First-principles data

| Compound | Space group | System | Theory | Remark | Calculated band gap Eg [eV] | experiment |
|---|---|---|---|---|---|---|
| CeBaNaAsO6 | F-43m, cubic | (001) in-plane biaxial strain of -4.5% | LAK | - | 2.47 | - |
| Ga2TeSe | R3m | +2% biaxial strain in the (0001) plane, other dimensions held | HSE06@PBE | - | 0.28 | GaTe0.5Se0.5 (alloy, monoclinic, C2/m): band gap = 1.8 eV (nanostructure, photoluminescence) |
| Tl9Sb2AsS9 | P3m1, trigonal | (11-20) in-plane biaxial strain of +3% | DFT-PBE | - | 1.61 | - |
| Mo2S3Te | P3m1 | -1% uniaxial strain along [11-20] | rev-vdW-DF2 | - | 0.24 | - |
| cubic double perovskite ReCrSr2O6 | - | +2.4% (110) biaxial strain, out-of-plane dimension fixed | DFT-PBEsol | doubtful | 0.00 | ReCrSr2O6 (Fm-3m): band gap = 0.21 eV (film, optical absorption and electrical transport) |
| MgHg4SeTe4 | I-4, tetragonal | [110] axis strained uniaxially by -1.5% | PBE+D3 | - | 0.00 | - |
| Bi2Sb4Te9 | P-3m1, trigonal | (0001) in-plane biaxial strain of -4.5% | PBE+D3(BJ) | - | 0.00 | - |
| Bi2MnS4 | - | ultrathin sheet, biaxially strained in plane by +1% | DFT-HSE06 | - | 1.72 | - |
| fluorite TiO2 | - | - | DFT-PBEsol | - | 1.12 | TiO2 (anatase, I41/amd): band gap = 3.2 eV |
| cuprite (Cu2O) | - | - | PBE0 | - | 2.84 | band gap = 2.0 eV (0 K) |
| In3AlO6 | R3 | - | HSE06@PBE | - | 3.53 | - |
| TiZrPb2O6 | I4mm, tetragonal | [001] axis strained uniaxially by +1.5% | LAK | - | 2.89 | - |
| GeSi2O6 | C222, orthorhombic | +1.5% strain along [010], no Poisson relaxation | DFT-PBEsol | - | 4.49 | - |
| LaScO3 | C2/c, monoclinic | - | DFT-HSE06 | - | 5.74 | LaScO3 (Pnma): band gap = 6.0 eV (onset of optical conductivity) |
| Fe5Co3Pt2 | P4/mmm | - | DFT (LDA) | - | 0.00 | - |
| PdAg2Br4 | P4/mmm, tetragonal | - | HSE06@PBE | - | 1.47 | - |